- In2GaAlO6 (P-6m2), P = 10 GPa: HSE06+BSE RI at 589 nm (incl. excitons) 1.944
- Zn2GeO4 (zinc orthogermanate) (I-42d), P = 9 GPa: r2SCAN+D3(BJ)-ATM static k value 11.9; vs observed: Zn2GeO4 (R-3) at ambient pressure: static permittivity 7.02 (polycrystal, infrared dispersion analysis)
- W4Mo2C3Si3 (P3m1): DFT (PBEsol) ΔHf -0.15 eV atom⁻¹
- ScGeTe (P4/nmm): TM mean atomic volume 21.3 Å3/atom
- RhScAl2S6 (R-3): r2SCAN meta-GGA ΔHf -1.25 eV atom⁻¹
- Mg2CdZnSe4 (Amm2): r2SCAN+D3(BJ) wavenumber of the lowest-lying optical phonon at the Brillouin zone centre (negative if imaginary) 38.23 1/cm, one-third of the trace of the high-frequency dielectric tensor 5.218, n_avg (long-wavelength limit, mean over directions) 2.284
- CaPbCdO2ICl (Cm): r2SCAN meta-GGA wavenumber of the lowest-lying optical phonon at the Brillouin zone centre (negative if imaginary) 52.46 1/cm, one-third of the trace of the high-frequency dielectric tensor 4.335, n_avg (long-wavelength limit, mean over directions) 2.082
- Ba4Si2SeS7 (P1): RS-DDH theoretical bandgap energy 4.41 eV
- V2Nb3N5 (P-6m2): DFT (PBEsol) C33 836.4 GPa, C44 235.8 GPa, Voigt-Reuss-Hill Poisson ratio ν_VRH 0.222, speed of sound (longitudinal, polycrystalline) 9.200 km s⁻¹, speed of sound (shear waves, polycrystal) 5.501 km s⁻¹, θD from the mean sound velocity 847.2 K
- Mg2Zn4Se5Te (P3m1): HISS electron effective mass 0.17 m_0
- NaGaS2 (P-3m1): PET-OMat-S (machine-learned potential) modulus of rigidity (Hill average) 25.53 GPa, polycrystalline Young's modulus (Hill) 66.03 GPa, C11 108.0 GPa, C12 46.17 GPa, C13 19.43 GPa, C33 97.91 GPa
- ZrCuAg2 (I-4m2): EAM (force field) wavenumber of the lowest-lying optical phonon at the Brillouin zone centre (negative if imaginary) 137.7 1/cm
- TlInBi2S4 (R-3m), (1+1) SL: r2SCAN meta-GGA theoretical density 6.708 g/cm³, ⟨dNN⟩ 2.926 Å, lattice parameter a 4.118 Å, unit-cell parameter c 43.77 Å, average distance d_avg from Tl to the 6 nearest atoms 3.205 Å, average distance d_avg from In to the 6 nearest atoms 3.099 Å
- Na4BaBi2 (R-3m): PET-MAD-S 1.6 (machine-learned potential) ΔHf -0.71 eV atom⁻¹
- Ba5SSe4 (Immm), +2.4% strain applied along the [010] axis: DFT (PBEsol) mean atomic volume 35.0 Å3/atom
- ScNaTe2 (P-3m1): DFT (PBEsol) C13 19.28 GPa, C33 57.24 GPa, C44 20.34 GPa, Voigt-Reuss-Hill Poisson ratio ν_VRH 0.251, speed of sound (longitudinal, polycrystalline) 3.652 km s⁻¹, speed of sound (shear waves, polycrystal) 2.106 km s⁻¹
- MgScPtAu (F-43m): PET-MAD-S 1.6 (machine-learned potential) wavenumber of the lowest-lying optical phonon at the Brillouin zone centre (negative if imaginary) 59.75 1/cm
- Mo2AlRh (Pmm2): PET-OMat-S (machine-learned potential) (remark: without LO-TO splitting) highest optical phonon frequency at Γ 325 1/cm
- chalcopyrite cadmium germanium diphosphide, ε_biax = +0.5% in the (001) plane: HSE06 hybrid DFT theoretical minimum vertical band gap 1.626 eV, E_strained − E_unstrained 0.356 meV per atom, mean in-plane normal stress in the tension-positive convention 0.505 GPa; vs observed: CdGeP2 (chalcopyrite, I-42d): band gap 1.72 eV (300 K, direct, undoped)
- CuSnAsTe (R3m): r2SCAN meta-GGA (remark: without LO-TO splitting) highest optical phonon frequency at Γ 220 1/cm
- DyAg3Ga2 (P6/mmm), lattice fixed to that of DyCu3Ga2: LDA+U theoretical bandgap energy 0.00 eV
- NaBa2AgBr6 (R3): r2SCAN meta-GGA ω_max(Γ) of the simulation cell 161.3 1/cm
- Ga4AlN5 (I-4): DFT (PBEsol) wavenumber of the lowest-lying optical phonon at the Brillouin zone centre (negative if imaginary) 191.5 1/cm, one-third of the trace of the high-frequency dielectric tensor 5.637, n_avg (long-wavelength limit, mean over directions) 2.374, optical anisotropy Δn (ne − no) -0.002; vs observed: Al0.2Ga0.8N (alloy, P63mc): electronic permittivity 4.65 (film, along c, strained on GaN, infrared reflectance fit)
- CaLaRu2Sn2 (P4mm), ε_biax = +4.5% in the (001) plane: DFT (PBEsol) mean atomic volume 25.3 Å3/atom